First-principles data

## Cs3As6P [P41]
r²SCAN+rVV10 results
modulus of rigidity: 5 GPa
Young's modulus (Y): 14 GPa

## ZrSi2-type hafnium disilicide
r2SCAN results
volume: 16 Å³/atom
experimental value: volume 16.23 Å³/atom (diffraction)

## LiGaAlSnSb [R3m, No. 160]
r²SCAN+rVV10 results
net magnetic moment μ: 0.0 μB per atom

## Mg4NiO5 [C2/m, No. 12]
r²SCAN+U results
D_calc: 4.23 g/cm^3
formation energy with respect to competing phases: 6 meV per atom

## TaNiRuB2 [Imm2], (125) surface, no spin
r2SCAN results
specific surface energy: 3.1 J m⁻²

## Ag3CdIn4 [R-3m, No. 166]
r²SCAN+rVV10 results
net magnetic moment μ: 0.0 μB per atom

## Sc4AlB6 [Cmmm, No. 65], spin-orbit: if heavy
phonons alone in r²SCAN, at 300 K results
r2SCAN electron-phonon resistivity at 300 K, SOC-corrected where applicable: 22.44 micro-ohm cm
electron mean free path λ at 300 K (r2SCAN, with any SOC correction): 8.6 nm

## chalcopyrite manganese germanium diarsenide
HSE06 results
calculated minimum direct energy gap: 1.99 eV

## Ta2ReRh [Fm-3m, No. 225]
LDA results
incompressibility: 289 GPa

## MnBe2Al4 [Cmcm, No. 63]
r2SCAN results
net magnetic moment μ: 0.2 μB per atom

## ScZrPd6 [Fm-3m, No. 225]
r2SCAN results
formation enthalpy: -0.9 eV per atom

## columbite-type NiV2O6 [Pbcn], double counting: following, bands: r2scan, kelvin: 600, wavelength: 633
r²SCAN+DMFT at 600 K with no U on the anions results
PM-state gap in the DMFT optical-response calculation: 2.4 eV
reflectance at a wavelength of 633 nm from dynamical mean-field theory: 25 %
optical absorption coefficient α at λ = 633 nm (DMFT): 0.0 per μm
DMFT absorption onset (α = 5 μm⁻¹) in the insulating state: 2.4 eV
α_sol (200 nm film, DMFT): 21 %

## TcSi2 [P6222]
r2SCAN results
net magnetic moment μ: 0.0 μB per atom

## Mg2SnO4 [P4122]
GW (G0W0 from r²SCAN) results
calculated bandgap: 5.8 eV

## Cu3TiTe3I [R3m, No. 160], temperature: 300, bands: hse06, carriers: electrons, doping: 19
strained cells' levels (r²SCAN, without spin-orbit coupling) results
electron DP constant: 0.9 eV

## Ba7Sn4Sb3O21 [R-3m, No. 166]
r²SCAN+rVV10 results
reflectance contrast between polarisations at 633 nm: 4 points
average interband ε_2 from 800 to 2500 nm: 3.0
spectrally averaged (700–1350 nm) volume-normalised absorption of a small nanosphere in water: 35.7 μm² per μm³
spectrally averaged (400–700 nm) volume-normalised absorption of a small nanosphere in water: 4.4 μm² per μm³

## NiAu2O4 [I4/mmm, No. 139]
r²SCAN+U results
formation enthalpy: -0.4 eV per atom

## Li2BaGeSe4 [I-42m]
HSE06 results
calculated bandgap: 2.3 eV
experimental value: band gap 2.4 eV (powder)

## KTaSe2 [P63/mmc, No. 194], temperature: 300
Boltzmann equation in PET-MAD, on a structure that the potential relaxed and DFT didn't results
proportion of lattice thermal conductivity due to interband phonon tunnelling at 300 K (Boltzmann transport, machine-learned interatomic potential): 1.20 %
relative contribution of four-phonon processes to the scattering of heat-carrying modes at 300 K, from the Boltzmann transport equation with a machine-learned potential: 5.5 %
phonon MFP at 50% of cumulative κ_L at 300 K from the Boltzmann transport equation with an MLIP: 27.9 nm
a-axis lattice thermal conductivity at 300 K (BTE, machine-learned potential): 8.45 W/(m·K)
BTE-calculated LTC along the b axis at 300 K using a machine-learning force field (MLFF): 8.45 W/(m·K)
κ_L along c at 300 K (MLIP-BTE): 2.72 W/(m·K)

## Os2IrB6 [Cmcm, No. 63]
r2SCAN results
calculated bandgap: 0.0 eV

## Y2AsBr2 [R-3m, No. 166]
r²SCAN, with independent particles results
k (film, λ = 193 nm): 1.27
n (film, λ = 193 nm): 2.33

## SiClF3 [R3m], (10-14) surface
r²SCAN+rVV10 results
specific surface energy: 0.1 J m⁻²

## W2MoO7F2 [C2]
r2SCAN results
net magnetic moment μ: 0.0 μB per atom

## Mo2TcC [R-3m, No. 166], spin-orbit: if heavy
linear response in r²SCAN results
electron-phonon coupling parameter λ_el-ph: 1.36

## Cs4Tl2Ti2O7 [P21/c, No. 14]
r2SCAN results
incompressibility: 21 GPa

## Zr2TiS3Cl3 [P21/m, No. 11]
r²SCAN+rVV10 results
formation enthalpy: -1.9 eV per atom

## Li3Ag2Zn4 [P-3m1, No. 164], (01-11) face
r2SCAN results
work function Φ: 3.2 eV

## CaDyTiNbO4N2 [P21, No. 4]
r²SCAN with the gap of HSE06, with independent particles results
k (film, λ = 193 nm): 1.21
n (film, λ = 193 nm): 2.20

## CsTaW2N6 [I41/a, No. 88]
HSE06 results
calculated minimum direct energy gap: 2.97 eV

## Co3Ga3O8 [R-3m, No. 166]
r2SCAN results
D_calc: 5.99 g/cm^3
formation energy with respect to competing phases: 42 meV per atom
cohesive energy (E_coh): 4.92 eV per atom

## RuAl3 [I4/mmm, No. 139], (103) face
r2SCAN results
work function Φ: 4.3 eV

## TiTaO3N [P212121, No. 19]
r2SCAN results
incompressibility: 265 GPa